Calculations on rutile GeO2 [P42/mnm] with WC yield a cell volume per atom of 9.7 Å^3/atom. In the lab, it shows a volume of 9.26 Å³/atom (diffraction).